{"formula": "orthorhombic Al4AuPt5Ca2", "sg": "Cmmm, no. 65", "case": "-0.75% [001] uniaxial strain", "xc": "HSE12", "energy relative to the unstrained cell [meV/atom]": 0.675, "uniaxial stress, positive in tension [GPa]": -1.790}
{"formula": "orthorhombic copper metagermanate", "sg": "Pmma, no. 51", "case": "-1% [010] uniaxial strain", "xc": "CHGNet 0.3.0+D3(BJ) (machine-learned potential)", "remark": "not the ground state", "volume [Å³ per atom]": 12, "observed": "unstrained CuGeO3 (Pmma): volume = 11.95 Å³/atom (diffraction)"}
{"formula": "In3AlN3Sb", "sg": "Cm", "xc": "GGA-PBEsol", "lowest optical phonon at the zone centre (negative if imaginary) [cm⁻¹]": 71.97}
{"formula": "spinel ZnGa2O4", "sg": "Fd-3m", "xc": "r2SCAN+D4", "static permittivity": 10, "observed": "static permittivity = 10.5 (microwave Hakki-Coleman resonator)"}
{"formula": "rhombohedral KScTe2", "sg": "R3m, no. 160", "xc": "GGA-PBEsol", "remark": "doubtful", "mean electronic relative permittivity": 7.820, "long-wavelength refractive index (mean over directions)": 2.796}
{"formula": "tetragonal AlFeVMo", "sg": "P4mm, no. 99", "xc": "SevenNet-0 (machine-learned potential)", "energy of formation [eV per atom]": -0.2}
{"formula": "rhombohedral GeSi6C", "sg": "R3m, no. 160", "xc": "AM05", "density of states within about 0.2 eV of the Fermi level [states/eV per atom]": 0.049}
{"formula": "trigonal Al4N3P", "sg": "P3m1, no. 156", "case": "at 9 GPa", "xc": "GGA-PBEsol", "remark": "without LO-TO splitting", "top optical phonon [cm⁻¹]": 783}